Calculated properties

Ti2Co3Cu [R-3m] was studied in AM05, where its computed band-gap energy equals 0.00 eV.
Within DSH, Rb2LiYI6 [Fm-3m] (on the lattice of Cs2LiYI6) is found to have a computed band-gap energy of 5.40 eV.
Within TASK, Pb2SnS2Te [P-3m1, trigonal] (-1.2% uniaxial strain along [0001]) is found to have a computed band-gap energy of 0.84 eV.
Within WC, WRuCoNi [Pmmm, orthorhombic] (+3% biaxial strain in the (001) plane) is found to have a computed band-gap energy of 0.00 eV.
Within revTPSS, RhSi2 [Fm-3m, cubic] is found to have a computed band-gap energy of 0.00 eV.
Within DD-r²SCANH, γ-H4NI is found to have a computed band-gap energy of 6.15 eV.
Within HSE12s, Mo2PtRh [Pmm2, orthorhombic] is found to have a computed band-gap energy of 0.00 eV.
Within hybrid DFT (HSE06), WCrO4 [Immm, orthorhombic] (remark: doubtful: the cells may differ in a second way, such as a distortion that only some of them made, so their differences needn't come from the stated change) is found to have a computed band-gap energy of 1.91 eV.
Within DFT-PBEsol, Cu2CdSiS4 [Pc, monoclinic] is found to have a computed band-gap energy of 1.19 eV. Experiment gives Cu2CdSiS4 (orthorhombic, Pmn21) a band gap of 2.45 eV.
Within PBEsol+SOC, RbCuSe [P-6m2, hexagonal] (on the lattice of KCuSe) is found to have a computed band-gap energy of 0.20 eV.
Within r²SCAN+rVV10, CsIn4I5 [I4/m, tetragonal] is found to have a computed band-gap energy of 1.96 eV.
Within HLE17, B4Sb3As [P-43m, cubic] is found to have a computed band-gap energy of 1.07 eV.
SrPtTeO6 [P312, trigonal] was studied in DFT (LDA), where its computed band-gap energy equals 2.40 eV.
K2H2Se [C2/c, monoclinic] was studied in DD-RSH-CAM, where its computed band-gap energy equals 5.72 eV.
Within hybrid DFT (HSE06), CsScGeBr6 [P312] (at 1 GPa) is found to have a computed band-gap energy of 3.77 eV.
Within GLLB-SC, LN-type ZnSnO3 (+4.5% uniaxial strain along [1-100]) is found to have a computed band-gap energy of 2.96 eV. In experiments on unstrained ZnSnO3 (R3c), the band gap is 3.4 eV.
V6CN2 [P-31m, trigonal] was studied in HISS+SOC, where its computed band-gap energy equals 0.00 eV.
Within r²SCAN0, Ba4PI2Br3 [Cm, monoclinic] is found to have a computed band-gap energy of 3.29 eV.
Within PBEsol+DMFT, YTiPt4Al2 [P-6m2, hexagonal] is found to have a computed band-gap energy of 0.00 eV.
Within evGW0@r²SCAN, Na2PbOTe [P4/mmm, tetragonal] is found to have a computed band-gap energy of 0.27 eV.
Within GW (G0W0 from r²SCAN), Zn2Mg2SeTe3 [R3m, rhombohedral] (+2% uniaxial strain along [11-20], other dimensions held) is found to have a computed band-gap energy of 2.67 eV.
Hf2TiSiC4 [P3m1] (at 2 GPa) was studied in hybrid DFT (HSE06), where its computed band-gap energy equals 1.57 eV.
In3AlAs4 [P3m1, trigonal] (+1.5% biaxial strain in the (0001) plane) was studied in DD-RSH-CAM, where its computed band-gap energy equals 0.77 eV.
Within HSE12s, SrNi2Sb2 [P-3m1, trigonal] is found to have a computed band-gap energy of 0.00 eV.
Ta4WMoCu2 [Amm2, orthorhombic] was studied in DFT-PBEsol, where its computed band-gap energy equals 0.00 eV.
CdMgSSe [P-4m2] was studied in GW (G0W0 from r²SCAN), where its computed band-gap energy equals 3.12 eV.
Within B3LYP, MgHfSiO5 [Cc] (on the lattice of MgTiSiO5) is found to have a computed band-gap energy of 6.74 eV.
Within hybrid DFT (HSE06), Ca2SnSe3 [Immm] is found to have a computed band-gap energy of 1.73 eV.
Within rVV10, Mg3BN3 [P4/mmm] (-1% biaxial strain in the (001) plane) is found to have a computed band-gap energy of 0.33 eV.
IrPdSi2 [Pmn21, orthorhombic] was studied in HISS, where its computed band-gap energy equals 0.00 eV.
wolframite-type GaTaO4 [P2/c, monoclinic] was studied in DD-RSH-CAM, where its computed band-gap energy equals 6.40 eV. Experiment gives it a band gap of 4.61 eV (powder, diffuse reflectance).
AgAuS2 [C2/m, monoclinic] (-1% uniaxial strain along [100]) was studied in HSE06+D3(BJ) (remark: doubtful), where its computed band-gap energy equals 0.56 eV.